BiSbO3 (Pna21) was studied in PBEsol, where its volume equals 17.1 Å³/atom.

Within LDA, ordered SnS0.25Se0.25Te0.5 (R-3m) is found to have a lowest optical phonon at the zone centre (negative if imaginary) of -37.13 cm⁻¹.

ilmenite NiTiO3 (R-3) (-1.5% uniaxial strain along [0001]) was studied in rigid-ion Morse (force field) (remark: not the ground state), where its volume equals 10.3 Å³/atom. Experiment gives unstrained NiTiO3 (R-3) a volume of 10.08 Å³/atom (diffraction).

Within optB86b-vdW, K2NaTa3O9 (P-3m1) is found to have a theoretical band gap of 2.21 eV.

Within r2SCAN, Al2CrN3 (C2/m) (in the Sc2CrN3 lattice) is found to have a highest zone-centre vibration of the computed cell of 596.1 cm⁻¹ and a largest spin moment on one atom of 2.751 μB.

Within PET-MAD-S 1.6+D3(BJ) (machine-learned potential), KAgPtF6 (P312) is found to have a lowest optical phonon at the zone centre (negative if imaginary) of -37.52 cm⁻¹.

Within v2-sregTM, WTlOBr4 (C2/m) (+0.8% isotropic strain within the (100) plane) is found to have a theoretical band gap of 0.00 eV.

Rh5Pt (P4/mmm) was studied in PET-OMAD-S (machine-learned potential), where its lowest optical phonon at the zone centre (negative if imaginary) equals 90.68 cm⁻¹.

Within PBEsol+DMFT, ZrCoPtZn (F-43m) is found to have a theoretical band gap of 0.00 eV.

Lu2ZrN2 (R-3m) was studied in rVV10, where its lowest optical phonon at the zone centre (negative if imaginary) equals 76.24 cm⁻¹.

GaO (Imm2) (uniaxial strain ε = -1% along [010]) was studied in r2SCAN, where its longest distance from O to its first shell of neighbours equals 1.897 Å and its mean transverse strain equals 0.183 %.

Within MACE-MPA-0 (machine-learned potential), BaSnHgO2Cl2 (Cm) is found to have a bulk modulus of 29 GPa.

ScCdAg2 (P4mm) was studied in PBEsol, where its resistivity times mean free path, ρλ (mean over directions) equals 11.70 10⁻¹⁶ Ω m², its resistivity times mean free path, ρλ (in the basal plane) equals 12.11 10⁻¹⁶ Ω m², its resistivity times mean free path, ρλ (along c) equals 10.95 10⁻¹⁶ Ω m² and its Poisson's ratio (Hill average) equals 0.362.

Within HSE06, half-Heusler LuNiSb (F-43m) is found to have a theoretical band gap of 0.35 eV.

Within r2SCAN, ordered HgS0.4Se0.6 (Imm2) is found to have a formation energy of -0.24 eV/atom.

Within PBEsol, ZnZrF6 (R-3) (uniaxial strain ε = +0.8% along [0001]) is found to have an energy relative to the unstrained cell of 0.154 meV/atom and a uniaxial stress, positive in tension of 0.384 GPa.